Task: estimate the HSE06 result for MnCdZnO3 in P-3m1 (remark: not the ground state).
Answer: ΔE_f -1.4 eV per atom

Q: What does RPA@r²SCAN give for CdGeN2 in I-4m2?
A: The ΔE_f is 0.8 eV per atom.

Q: What does r²SCAN+SOC give for Cd3ZnSe3Te in Pm?
A: The ΔE_f is -0.7 eV per atom.

Task: estimate the HSE06 result for Ba2CdF6 in P-3m1.
Answer: ΔE_f -3.4 eV per atom

Q: What does r2SCAN give for MgPbS3Sn in P3m1 (remark: doubtful: it includes the strain energy of another functional's geometry)?
A: The ΔE_f is -0.9 eV per atom.

Q: What does HSE06 give for CuRu in P4/nmm (remark: doubtful: it includes the strain energy of another functional's geometry)?
A: The ΔE_f is 0.2 eV per atom.

Q: What does rev-vdW-DF2 give for B5In2N6P in R3m (remark: doubtful: it includes the strain energy of another functional's geometry)?
A: The ΔE_f is -0.2 eV per atom.

Q: What does rMS-RPBEl give for B20 rhodium monogermanide?
A: The ΔE_f is -0.6 eV per atom.
In the lab, RhGe (Pnma) shows a formation enthalpy of -113.8 kJ/mol (direct synthesis calorimetry).

Task: estimate the r²SCAN+SOC result for BaCa3Sn2Bi2 in Fmmm (remark: doubtful: it includes the strain energy of another functional's geometry).
Answer: ΔE_f -0.7 eV per atom

Q: What does LDA give for HfO4V in I4_1md (remark: doubtful: it includes the strain energy of another functional's geometry)?
A: The ΔE_f is -3.2 eV per atom.

Task: estimate the vdW-DF3-opt2 result for CrSi2-type tantalum digermanide.
Answer: ΔE_f -0.2 eV per atom

Task: estimate the LAK result for Mo2PtS10Sn2 in P-3m1 (remark: doubtful: it includes the strain energy of another functional's geometry).
Answer: ΔE_f -0.5 eV per atom

Task: estimate the r2SCAN result for CGe3 in P-4m2.
Answer: ΔE_f 0.5 eV per atom

Task: estimate the HSE06 result for HgPb3Se3Te in R3m.
Answer: ΔE_f -0.4 eV per atom

Task: estimate the PBEsol result for Ba2HfMnO6 in Fm-3m (remark: not the ground state).
Answer: ΔE_f -2.9 eV per atom

Task: estimate the r2SCAN result for AlBGa3P5 in R3m.
Answer: ΔE_f -0.4 eV per atom